Simulation summary

Ti$_3$Ga, (111)-oriented slab, about 9 Å thick, with aluminum in place of the outermost gallium by WC -> density of states within about 0.2 eV of the Fermi level 1.188 states/eV per atom, spin polarisation near the Fermi level 10.60 %, largest spin moment on one atom 0.416 μB
scandium aluminate perovskite (Pnma), C replacing O (site 1 of 2), 8.33% C doping by DD-RSH-CAM (remark: doubtful) -> calculated widest gap near the Fermi level 2.976 eV
CaZnSb$_2$ (C2/m) by HSE -> calculated gap between filled and empty levels 0.000 eV
strontium copper tungstate (I4/m), (100) slab, t$_{film}$ = 5.4 Å by HSE -> calculated band gap 2.24 eV
MgScPd$_6$ (P4/mmm) by HSE -> density of states within about 0.4 eV of the Fermi level 0.584 states/eV per atom
TaV$_3$B$_4$ (Cm) by PET-MAD-S 1.6 (machine-learned potential) -> formation energy -0.87 eV per atom
CoPtCu$_2$ (P4mm), Al replacing Pt, 1/8 substitution by PET-OMat-S (machine-learned potential) -> substitution energy -1.19 eV
Tl2O (R-3m), sheet, 2 layers by LDA -> calculated band gap 0.67 eV
Y2ScAlN4 (C2/m), Hf substituting for Y, 1 in 8 by r²SCAN+SOC -> substitution energy -0.67 eV
Sr$_2$AgO$_2$Br (R$\bar{3}$m) by r²SCAN -> volume 23.2 Å³ per atom
HfPtS$_3$Se (Pm), freestanding sheet, layer count 2 by LDA (remark: doubtful) -> electron affinity 5.69 eV
Rh$_4$CuNi$_3$Al$_4$ (Amm2) by vdW-DF -> calculated band gap 0.00 eV
ZrTi$_2$N$_3$ (P$\bar{3}$m1) by GGA-PBEsol -> lattice constant a 3.060 Å, lattice constant c 14.99 Å
MnCo2Sn (Fm-3m), Pb substituting for Sn, 1 in 8 by r²SCAN -> lattice constant a 5.966 Å, mean distance from the doped site to its 8 nearest neighbours 2.615 Å, change in volume per atom 0.798 %
Hf$_5$Zn (Cmmm), Zr replacing Hf (site 1 of 3), 1/30 substitution by GGA-PBEsol -> density of states within about 0.4 eV of the Fermi level 1.014 states/eV per atom
ordered Sn$_{0.25}$Si$_{0.75}$ (P3m1), neutral Sn monovacancy (site 2 of 3), periodic cell with 36 atoms by SOGGA11 -> density of states within about 0.4 eV of the Fermi level 0.209 states/eV per atom
LaRhSi (P2$_1$3), (001) slab, t$_{film}$ = 9.5 Å by r²SCAN -> mean distance to the nearest neighbour 2.499 Å, distance between the film's outermost nuclei 8.131 Å, shortest distance between two atoms 2.300 Å
Pd5Cu4 (I4/mmm), (110) surface, 22.7 Å film by r²SCAN -> density of states within about 0.2 eV of the Fermi level 0.725 states/eV per atom
Zr2WTiTe8 (C2/m), sheet, 2 layers by LDA -> density of states within about 0.2 eV of the Fermi level 0.625 states/eV per atom
anti-Th3P4-type Gd$_4$Sb$_3$ by GGA-PBEsol -> density of states within about 0.4 eV of the Fermi level 3.054 states/eV per atom, spin polarisation near the Fermi level -76.14 %, largest spin moment on one atom 7.239 μB
beryllium oxide (P6$_3$/m), (0001) slab, t$_{film}$ = 8.3 Å by HSE -> surface energy 1.25 J/m²
CrTe$_2$I (C2/m) by r²SCAN+rVV10 (remark: doubtful: it includes the strain energy of another functional's geometry) -> formation energy -0.48 eV per atom
Ta$_4$Rh, (110)-oriented slab, roughly 10 Å in thickness, corresponding to a {310} face of the cubic parent by GGA-PBEsol -> work function 4.13 eV
Ta$_2$Mo$_5$ (I4/mmm), (101) slab, t$_{film}$ = 9.4 Å by SOGGA (remark: doubtful: it includes the strain energy of another functional's geometry) -> surface energy 3.86 J/m²
InAl$_3$As$_3$Sb (P3m1), neutral Sb antisite on the As site (next to 4 Al), relative to the pure elements, supercell of 32 atoms by HSE -> formation energy 0.67 eV
CsRbLi$_2$Br$_4$ (Imm2) by r²SCAN -> electron effective mass 0.39 electron masses
Au$_8$Ag (I4/mmm) by GGA-PBEsol -> formation energy -0.02 eV per atom
L12 ZrRh$_3$ (Pm$\bar{3}$m), Hf replacing Zr, 1/8 substitution by GGA-PBEsol -> substitution energy -0.17 eV
vanadium(III) oxyfluoride (P4$_1$2$_1$2), (001) slab, t$_{film}$ = 12.1 Å by HISS -> calculated band gap 3.58 eV
zirconium diselenide (R$\bar{3}$m), freestanding sheet, layer count 3 by HSE06+D3 -> ionization energy 6.14 eV; vs expt.: ZrSe2 (P-3m1): ionisation energy = 6.12 eV (single crystal, (001) face, photoemission)
Y2MnGa3 (P63/mmc), Cu substituting for Mn, 25% Cu by GGA-PBEsol -> density of states within about 0.4 eV of the Fermi level 0.694 states/eV per atom, spin polarisation near the Fermi level -17.51 %, net spin moment of the cell 6.043 μB, largest spin moment on one atom 2.790 μB
Zr$_2$TiN (Immm), (100) slab, t$_{film}$ = 9.9 Å by HSE -> work function 2.71 eV